First-principles data

We ran GGA-PBEsol on CdHfN2 in R-3m (+1.6% biaxial strain in the (0001) plane) (remark: without LO-TO splitting) and found that its maximum zone-center phonon frequency (no LO-TO splitting) is 579 cm^-1.

We ran GGA-PBEsol on ordered CsLiS$_{0.5}$Se$_{0.5}$ in P4mm (remark: without LO-TO splitting) and found that its maximum zone-center phonon frequency (no LO-TO splitting) is 367 cm^-1.

When PbSnSSe in R3m (+2.4% biaxial strain in the (0001) plane, other dimensions held) is calculated with GGA-PBEsol (remark: without LO-TO splitting), the maximum zone-center phonon frequency (no LO-TO splitting) is 212 cm^-1.

We ran HSE06 on B1 gallium nitride (remark: without LO-TO splitting) and found that its maximum zone-center phonon frequency (no LO-TO splitting) is 257 cm^-1. Experiment gives GaN (F-43m) a highest zone-centre phonon of 552 cm⁻¹.

We ran HSE06+D3(BJ) on 1T-NbSe2 in P-3m1 (remark: without LO-TO splitting) and found that its maximum zone-center phonon frequency (no LO-TO splitting) is 336 cm^-1.

When BaZn$_2$GeAs in I4mm is calculated with HSE06 (remark: without LO-TO splitting), the maximum zone-center phonon frequency (no LO-TO splitting) is 188 cm^-1.

When OsTlOCl$_4$ in C2/m is calculated with r2SCAN+rVV10 (remark: without LO-TO splitting), the maximum zone-center phonon frequency (no LO-TO splitting) is 781 cm^-1.

When Al$_4$N$_3$Sb in Pm is calculated with PET-OMat-S (machine-learned potential) (remark: without LO-TO splitting), the maximum zone-center phonon frequency (no LO-TO splitting) is 767 cm^-1.

We ran GGA-PBEsol on cadmium nitride in P$\bar{3}$m1 (on the lattice of Ca3N2) (remark: without LO-TO splitting) and found that its maximum zone-center phonon frequency (no LO-TO splitting) is 240 cm^-1.

We ran GGA-PBEsol on Ba$_2$AsCl in P4/mmm (remark: without LO-TO splitting) and found that its maximum zone-center phonon frequency (no LO-TO splitting) is 152 cm^-1.

We ran r²SCAN on PbSi$_4$GeC$_4$ in Cm (remark: without LO-TO splitting) and found that its maximum zone-center phonon frequency (no LO-TO splitting) is 869 cm^-1.

We ran CHGNet 0.3.0 (machine-learned potential) on Ru$_2$Si in Fm$\bar{3}$m (at 4 GPa) (remark: without LO-TO splitting) and found that its maximum zone-center phonon frequency (no LO-TO splitting) is 290 cm^-1.

When NiP2 in P21/c is calculated with GGA-PBEsol (remark: without LO-TO splitting), the maximum zone-center phonon frequency (no LO-TO splitting) is 493 cm^-1.

We ran PET-OMat-S (machine-learned potential) on ZrAl3-type Pd$_3$In in I4/mmm (+1% uniaxial strain along [001]) (remark: without LO-TO splitting) and found that its maximum zone-center phonon frequency (no LO-TO splitting) is 192 cm^-1.

When Ba$_4$LiZn$_3$Ge$_4$ in I$\bar{4}$2m is calculated with r²SCAN (remark: without LO-TO splitting), the maximum zone-center phonon frequency (no LO-TO splitting) is 350 cm^-1.

We ran GGA-PBEsol on Au$_2$InAg$_2$Sb in P$\bar{4}$m2 (remark: without LO-TO splitting) and found that its maximum zone-center phonon frequency (no LO-TO splitting) is 152 cm^-1.

When GeTe2 in P-3m1 is calculated with SevenNet-l3i5 (machine-learned potential) (remark: without LO-TO splitting), the maximum zone-center phonon frequency (no LO-TO splitting) is 150 cm^-1.

When RbLuIn$_2$I$_6$ in R3 is calculated with r²SCAN (remark: without LO-TO splitting), the maximum zone-center phonon frequency (no LO-TO splitting) is 122 cm^-1.

When C15 NbCo2 in Fd-3m (+3% uniaxial strain along [111]) is calculated with SevenNet-0 (machine-learned potential) (remark: without LO-TO splitting), the maximum zone-center phonon frequency (no LO-TO splitting) is 294 cm^-1.

When gallium antimonide in P4$_2$/mnm is calculated with optB88-vdW (remark: without LO-TO splitting), the maximum zone-center phonon frequency (no LO-TO splitting) is 231 cm^-1. Experiment gives GaSb (zinc blende, F-43m) a highest zone-centre phonon of 225.6 cm⁻¹ (Raman scattering).

When NiRu in P4/mmm is calculated with GGA-PBEsol (remark: without LO-TO splitting), the maximum zone-center phonon frequency (no LO-TO splitting) is 242 cm^-1.

When ordered Ta$_{0.5}$Nb$_{0.5}$OBr$_2$I in Cm (+1.6% uniaxial strain along [001], other dimensions held) is calculated with SevenNet-0+D3(BJ) (machine-learned potential) (remark: without LO-TO splitting), the maximum zone-center phonon frequency (no LO-TO splitting) is 326 cm^-1.

We ran HSE06 on Ag$_2$Cu$_2$TiTe$_4$ in I$\bar{4}$2m (-1.5% biaxial strain in the (001) plane) (remark: without LO-TO splitting) and found that its maximum zone-center phonon frequency (no LO-TO splitting) is 280 cm^-1.

When PbZn5S4Te2 in Cm (on the lattice of HgZn5S4Te2) is calculated with PET-MAD-S 1.6 (machine-learned potential) (remark: without LO-TO splitting), the maximum zone-center phonon frequency (no LO-TO splitting) is 328 cm^-1.